Calculated properties

Formula; Symmetry; Case; Functional; Remark; Result; observed
Mo; Im-3m; at 5 GPa; PET-OMAD-S (machine-learned potential); -; bulk elastic modulus 278 GPa; Mo (Im-3m) at ambient pressure: bulk modulus 261 GPa (293 K)
LiAlGeO4; I-4; -; WC; -; ΔHf -2.30 eV atom⁻¹; -
In; I4/mmm, tetragonal; -; AM05; -; "DOS near EF (about ±0.2 eV) 0.446 states/eV per atom; average vF 15.34 10⁵ m/s; directionally averaged bare plasma frequency 10.79 eV; free-carrier plasma energy in the ab plane 10.96 eV; c-axis Drude plasma frequency 10.43 eV; directionally averaged resistivity–mean free path product 6.972 10⁻¹⁶ Ω m²"; plasma energy 10.9 eV (unrestricted Drude plus two-Lorentz fit)
SrGaSiH; P3m1; +2% biaxial strain in the (0001) plane; r2SCAN+D3(BJ); -; V/N 19.0 Å³/atom; unstrained SrGaSiH (P3m1): volume 19.00 Å³/atom (diffraction)
HfZr3C4; Pm-3m; -; rev-vdW-DF2; -; DOS near EF (about ±0.4 eV) 0.151 states/eV per atom; -
NaZnAs; P4/nmm, tetragonal; -; DFT-PBEsol; without LO-TO splitting; highest-frequency Γ mode without LO–TO splitting 226 cm^-1; -
PdSiGe; I-4m2, tetragonal; same cell size and shape as PdPtGe; DFT-PBEsol; -; "mean nearest-neighbour (NN) spacing 2.516 angstrom; average of the 10 shortest interatomic distances from the Si site 2.748 angstrom"; -
Mg2ZnO3; I4/mmm; +1.5% biaxial strain in the (001) plane; PBE+D3(BJ); -; V/N 9.7 Å³/atom; -